First-principles data

With DFT (PBEsol), we obtain for CdHgSeTe (P3m1) a V/N of 31.4 Å³/atom.
Calculations on the tantalum titanium vanadium oxide TaTiV$_{2}$O$_{8}$ (Cm) with DFT (PBEsol) yield a maximum local spin moment of 1.005 Bohr magnetons.
With PBE+D3(BJ), we obtain for Sr$_{3}$Fe$_{2}$O$_{5}$Br$_{2}$ (I4/mmm) ((001) plane strained biaxially by +0.5%) (remark: not the ground state) a magnetic moment per atom of 0.65 μB/atom.
Calculations on VHfCN (P4/mmm) (-2% biaxial strain in the (001) plane) with DFT (PBE) (remark: doubtful) yield a near-E$_{F}$ spin polarization of 7.83 %, a maximum local spin moment of 0.189 Bohr magnetons and an energy difference ΔE with respect to the unstrained lattice of 17.24 meV/atom.
With PBE+U, we obtain for RbMnAlF6 (Imma) a maximum local spin moment of 4.680 Bohr magnetons.
Calculations on L12 Pt$_{3}$Sn (Pm$\bar{3}$m) (under 6 GPa) with r2SCAN meta-GGA yield a V/N of 16.0 Å³/atom. In experiments on Pt3Sn (Pm-3m) at ambient pressure, the volume is 16.00 Å³/atom (diffraction).
Calculations on LiS$_{2}$O$_{2}$Cl (Imm2) with PBE+D3(BJ) yield a direction-averaged optical dielectric constant of 3.224 and a polarization-averaged long-wavelength refractive index of 1.796.
With HSE06@PBE, we obtain for ZrHfSiO6 (P2) (at 1.5 GPa) a calculated energy gap of 6.32 eV.
Calculations on Ba$_{5}$Mn$_{2}$SbO$_{10}$ (I4/mmm) with PBE+U yield a formation energy from the elements of -2.51 eV atom⁻¹.
Calculations on a 2D sheet of Zr$_{2}$SSe$_{3}$ with HSE03 yield an E$_{vac}$ − E$_{VBM}$ of 6.91 eV.
Calculations on niobium pentachloride (I4/m) with HSE06 hybrid DFT yield a calculated energy gap of 2.74 eV. Measurements on NbCl5 (C2/m) find a band gap of 2.7 eV.
Calculations on potassium tetrabromoplatinate(II) (P4/mmm) ((001) plane strained biaxially by +2.4%) with PET-OMat-S (machine-learned potential) (remark: without LO-TO splitting) yield a highest phonon wavenumber at q = 0 (without LO–TO splitting) of 218 cm-1. As measured, unstrained K2PtBr4 (P4/mmm) has a highest zone-centre phonon of 232 cm⁻¹ (vibrational spectroscopy).
With DFT (PBE), we obtain for TaNbAsP (Pmm2) ((001) plane strained biaxially by -1.5%) (remark: doubtful) a N(E) within ~0.2 eV of E$_{F}$ of 0.127 states/eV per atom.
With DFT (PBE), we obtain for the yttrium gallium aluminum nitride YGaAlN$_{3}$ (Imm2) (under 4 GPa) a directionally averaged hole effective mass (harmonic mean) of 0.435 m_e.
Calculations on TiNbRu$_{4}$IrAl$_{3}$ (Amm2) with r2SCAN meta-GGA yield a N(E) within ~0.2 eV of E$_{F}$ of 0.333 states/eV per atom.
Calculations on wurtzite cadmium selenide (+3% [0001] uniaxial strain) with DFT (PBE) yield a V/N of 30.4 Å³/atom. When unstrained CdSe (P63mc) is measured, the volume is 28.05 Å³/atom (diffraction).
With HSE06@PBE, we obtain for Cd2SeTe (P3m1) a calculated energy gap of 0.92 eV.
With DFT-LDA, we obtain for Pb$_{6}$SeS$_{2}$Te$_{3}$ (P31m) an average electron effective mass of 0.47 m_e.
Calculations on the zirconium hafnium nitride Zr$_{3}$Hf$_{3}$N$_{8}$ (Imm2) with PET-MAD-S 1.6 (machine-learned potential) yield a bulk modulus B of 220 GPa.
With DFT-LDA, we obtain for GaAlNAs (P3m1) (-1.6% biaxial strain in the (0001) plane) (remark: doubtful) an average Fermi velocity of 4.318 10⁵ m/s.
Calculations on TaNbO4 (P-421m) with r2SCAN+rVV10 yield a N(E) within ~0.4 eV of E$_{F}$ of 0.407 states/eV per atom.
With SevenNet-0 (machine-learned potential), we obtain for SiSn (P3m1) a V/N of 27.2 Å³/atom.
With PBE+U, we obtain for the lithium chromium oxide Li$_{3}$Cr$_{4}$O$_{8}$ (R$\bar{3}$m) a formation energy from the elements of -2.32 eV atom⁻¹.
With DFT (PBE), we obtain for TiSiO4 (C2) (+1.5% biaxial strain in the (001) plane, other dimensions held) a mean nearest-neighbour distance of 1.695 Å, a minimum distance from Ti to its nearest neighbors of 1.829 Å and a maximum distance from Ti to its first-shell neighbors of 1.834 Å.
With rSCAN, we obtain for Sn2SSe2Te (P3m1) a N(E) within ~0.2 eV of E$_{F}$ of 0.448 states/eV per atom.
Calculations on Ge3N4 (P31c) (+2% biaxial strain in the (10-10) plane) with DFT (PBEsol) yield an average electron effective mass of 0.24 m_e.
With MACE-MPA-0 (machine-learned potential), we obtain for intermetallic CoCu$_{5}$ (P4/mmm) a C$_{44}$ of 83.64 GPa, a VRH Poisson's ratio of 0.332, a polycrystalline P-wave velocity of 4.856 km s⁻¹, a polycrystalline transverse sound velocity of 2.434 km s⁻¹ and a θ$_{D}$^el of 356.4 K.
Calculations on tin dioxide (P4$_{2}$/nmc) with DFT-LDA yield a V/N of 11.3 Å³/atom. In experiments on SnO2 (P42/mnm), the volume is 11.92 Å³/atom (diffraction).
With DFT (PBEsol), we obtain for Zn$_{2}$SSe (R3m) (+1.6% [0001] uniaxial strain) a calculated energy gap of 1.33 eV.
Calculations on AgCu2Sn (Pm) (-1.6% uniaxial strain along [010]) with PET-MAD-S 1.6 (machine-learned potential) yield a V/N of 15.7 Å³/atom.
With r2SCAN meta-GGA, we obtain for ZrTiSi4 (C2/m) (+0.5% biaxial strain in the (010) plane) a maximum distance from Si to its first-shell neighbors of 2.902 Å and a perpendicular strain ε$_{⊥}$ along the (010) normal of -0.318 %.
With rigid-ion Morse (force field), we obtain for ZrSi2O6 (C222) (+3% biaxial strain in the (001) plane) an energy difference ΔE with respect to the unstrained lattice of 8.141 meV/atom and an avg. in-plane stress (+ = tension) of 2.455 GPa.